1. β1-PdZn, ε_[001] = +0.8%, uniaxial: PET-MAD-S 1.6 (machine-learned potential) min. optical phonon freq. at Γ (imag. as negative) 176.8 cm-1
2. SnTiS2Se2 in P3m1, -0.5% biaxial strain in the (0001) plane: rVV10 (remark: doubtful: the gap is so narrow that the bands may be crossed or inverted) theoretical energy band gap 0.07 eV
3. trigonal Sn3C2Ge in P3m1, (0001)-plane biaxial strain: -1.2%: revTPSS electronic DOS in a window of about ±0.4 eV centered on the Fermi energy 0.220 states/eV per atom
4. orthorhombic barium calcium titanium oxide Ba2CaTi3O9 in Amm2, (001)-plane biaxial strain: -1.5%: DFT (PBE) first-shell O bond distance (max.) 1.963 angstrom, relative change in the (001) interplanar spacing 1.021 %
5. tetragonal intermetallic Fe4PtNi3 in I4/mmm: EAM (force field) incompressibility 159 GPa
6. wurtzite CuCl in P63mc, (0001)-plane biaxial strain: -1.5%: DFT (PBEsol) (remark: without LO-TO splitting) maximum zone-center phonon frequency (no LO-TO splitting) 283 cm-1; vs experiment: unstrained CuCl (F-43m): highest zone-centre phonon = 166 cm⁻¹ (4.2 K, inelastic neutron scattering)
7. HfTiO4 in Pmn21: DFT-LDA volume per atom 18.1 Å³/atom
8. hexagonal vanadium niobium carbide VNbC2 in P-6m2, (0001)-plane biaxial strain: -1%: DFT (PBE) volume per atom 10.1 Å³/atom
9. BiSbO4 in P21/c: SevenNet-0 (machine-learned potential) isotropic shear modulus μ (Hill approximation) 31.60 GPa, Young's modulus (Voigt–Reuss–Hill average) 83.82 GPa, Poisson's ratio (Voigt–Reuss–Hill average) 0.326, vL (polycrystal) 4.142 km/s, polycrystalline transverse sound velocity 2.103 km/s, ΘD (elastic) 282.7 K
10. hexagonal zirconium sulfide ZrS in P63/mmc, keeping the TiS lattice: LDA (VWN) theoretical energy band gap 0.00 eV; vs experiment: unstrained ZrS (NaCl type, Fm-3m): band gap = 0 eV (a metal, no gap)
11. Cd4SeTe3 in P3m1: PBE0@PBE theoretical energy band gap 1.67 eV
12. cubic Ga2Si2O7 in Fd-3m, at 6 GPa: DFT (PBEsol) theoretical energy band gap 1.77 eV
13. trigonal Mo2Cr2CN3 in P-3m1: DFT-LDA (remark: doubtful: it includes the strain energy of another functional's geometry) heat of formation -0.69 eV per atom
14. tetragonal Ca3PVO7 in I4mm: DFT (PBE) volume per atom 11.3 Å³/atom
15. vacancy-ordered double perovskite Cs2TeCl6 in Fm-3m, -2% biaxial strain in the (001) plane: CHGNet 0.3.0 (machine-learned potential) strain energy 1.013 meV per atom, mean biaxial stress (tension positive) -0.242 GPa
16. cubic Ag3AsO4 in P-43n: r2SCAN meta-GGA (remark: without LO-TO splitting) maximum zone-center phonon frequency (no LO-TO splitting) 781 cm-1
17. hexagonal cobalt selenide CoSe in P63/mmc: DFT (PBEsol) (remark: doubtful) Fermi velocity averaged over the Fermi surface 3.221 10⁵ m/s
18. nickel selenide NiSe, two-dimensional (2D) nanosheet, under an in-plane biaxial strain of +4%: DFT-LDA electronic DOS in a window of about ±0.2 eV centered on the Fermi energy 1.748 states/eV per atom, strain energy 7.083 meV per atom, mean in-plane 2D stress (positive = tensile) 0.427 N/m
19. monoclinic palladium tantalum niobium selenide PdTaNbSe6 in Cm: rVV10 volume per atom 23.0 Å³/atom
20. β-tin Si in I41/amd: r2SCAN meta-GGA electronic DOS in a window of about ±0.2 eV centered on the Fermi energy 0.331 states/eV per atom, Fermi velocity averaged over the Fermi surface 13.09 10⁵ m/s
21. 4H-Cu in P63/mmc, uniaxial strain ∥ [11-20]: +1.5%, transverse dimensions constant: EAM (force field) min. optical phonon freq. at Γ (imag. as negative) 74.76 cm-1
22. tetragonal strontium lanthanum gallium oxide SrLaGaO4 in I4mm, (110)-plane biaxial strain: +1%: DFT (PBEsol) volume per atom 13.3 Å³/atom
23. Ag3Sb in P-6m2, -2% biaxial strain in the (0001) plane: vdW-DF2 volume per atom 23.2 Å³/atom; vs experiment: unstrained Ag3Sb (Pmm2): volume = 18.93 Å³/atom (diffraction)
24. orthorhombic ZnGeO2 in Cmc21: HSE06@PBE theoretical lowest direct bandgap 3.023 eV
25. trigonal Cd3Mg3SSe5 in P3m1: DFT (PBEsol) directionally averaged hole effective mass (harmonic mean) 0.394 mₑ, isotropic shear modulus μ (Hill approximation) 14.90 GPa, Young's modulus (Voigt–Reuss–Hill average) 40.74 GPa, C11 72.81 GPa, C12 44.07 GPa
26. wurtzite CdTe in P63mc: SevenNet-l3i5+D3(BJ) (machine-learned potential) volume per atom 34.8 Å³/atom; vs experiment: CdTe (F-43m): volume = 34.01 Å³/atom (diffraction)
27. trigonal PbGe5C2 in P3m1, at 1.5 GPa: r2SCAN meta-GGA theoretical energy band gap 0.00 eV
28. monoclinic bismuth phosphide BiP6 in C2/m: DFT-LDA electronic DOS in a window of about ±0.2 eV centered on the Fermi energy 0.404 states/eV per atom
29. SrS in Fm-3m, on the lattice of SrSe: HSE06@PBE theoretical lowest direct bandgap 3.930 eV; vs experiment: unstrained SrS (NaCl type, Fm-3m): smallest direct gap = 4.83 eV (single crystal, 2 K, direct gap at X point)
30. tetragonal potassium tantalum oxide K3TaO8 in I-42m, (001)-plane biaxial strain: -1.6%: r2SCAN meta-GGA a 6.702 angstrom, c-axis lattice parameter 7.851 angstrom, theoretical density 4.014 g/cc, mean nearest-neighbor separation 1.834 angstrom, shortest bond length from Ta to its first coordination sphere 2.003 angstrom, first-shell Ta bond distance (max.) 2.055 angstrom; vs experiment: unstrained K3TaO8 (I-42m): a = 6.8 Å (powder X-ray diffraction)
31. hexagonal hafnium titanium nitride HfTiN2 in P-6m2, (11-20)-plane biaxial strain: -1%: DFT (PBE) electronic DOS in a window of about ±0.2 eV centered on the Fermi energy 0.246 states/eV per atom
32. tetragonal intermetallic Be12V in I4/mmm, (001)-plane biaxial strain: +1%: LDA (VWN) electronic DOS in a window of about ±0.4 eV centered on the Fermi energy 0.242 states/eV per atom, DOS spin polarization near EF 0.21 %, maximum site-projected spin moment 0.262 μ_B